DFT results

Experiment gives Pt2Sn3 (P63/mmc) a volume of 21.08 Å³/atom (diffraction). We ran r2SCAN meta-GGA on Pt2Sn3 [P63/mmc] and found that its volume is 21.6 Å³/atom. Experimentally, unstrained TaN (P-62m) has a volume of 11.34 Å³/atom (diffraction). When TaN [P-62m] (+0.75% biaxial strain in the (10-10) plane) is calculated with PET-OMat-S (machine-learned potential), the volume is 11.7 Å³/atom.